Calculated properties

## orthorhombic ordered In₀.₅Al₀.₅P (Pmn2₁)
DFT (PBEsol) results
min. optical phonon freq. at Γ (imag. as negative): 52.36 cm-1
relative permittivity ε_r (electronic contribution, averaged over directions): 9.489
static refractive index n(0) averaged over directions: 3.080
experimental value: In0.5Al0.5P (alloy, F-43m): refractive index = 2.9251 (film, at 1735.21 nm, spectroscopic ellipsometry at 1.735 µm)

## trigonal Bi₂SnPb (P3m1), +0.75% biaxial strain in the (0001) plane
DFT (PBE) results
volume per atom: 39.1 Å3/atom